First-principles data

Task: estimate the GGA-PBEsol result for hafnon (hafnium orthosilicate) (at 3 GPa) (remark: without LO-TO splitting).
Answer: highest zone-center phonon 1030 cm⁻¹
Experimentally, HfSiO4 (I41/amd) at ambient pressure has a highest zone-centre phonon of 1018 cm⁻¹ (Raman spectroscopy).

Task: estimate the GGA-PBEsol result for tetragonal PbTiO3 in P4mm (at 12 GPa) (remark: without LO-TO splitting).
Answer: highest zone-center phonon 597 cm⁻¹
When PbTiO3 (tetragonal perovskite, P4mm) at ambient pressure is measured, the highest zone-centre phonon is 626.8 cm⁻¹ (ceramic, 300 K, unpolarised Raman).

Task: estimate the CHGNet 0.3.0 (machine-learned potential) result for hcp elemental silver (remark: without LO-TO splitting).
Answer: highest zone-center phonon 122 cm⁻¹

Task: estimate the PET-OMAD-S (machine-learned potential) result for rock-salt NbC in Fm-3m (+2.4% uniaxial strain along [110], other dimensions held) (remark: without LO-TO splitting).
Answer: highest zone-center phonon 522 cm⁻¹
In experiments on unstrained NbC (Fm-3m), the zone-centre TO phonon is 17 THz (zone-centre optical mode, TO and LO not distinguished).

Q: What does GGA-PBEsol give for tetragonal calcium acetylide (under uniaxial strain of +1% in the [110] direction) (remark: without LO-TO splitting)?
A: The highest zone-center phonon is 1862 cm⁻¹.
When unstrained CaC2 (I4/mmm) is measured, the highest zone-centre phonon is 1864 cm⁻¹ (powder, Raman at room temperature).

Q: What does r2SCAN meta-GGA give for AuCuAl in F-43m (remark: without LO-TO splitting)?
A: The highest zone-center phonon is 244 cm⁻¹.

Task: estimate the r2SCAN meta-GGA result for NbMo3N4 in P-6m2 (remark: without LO-TO splitting).
Answer: highest zone-center phonon 616 cm⁻¹

Q: What does PET-OMat-S (machine-learned potential) give for AgRu3 in I4/mmm (remark: without LO-TO splitting)?
A: The highest zone-center phonon is 216 cm⁻¹.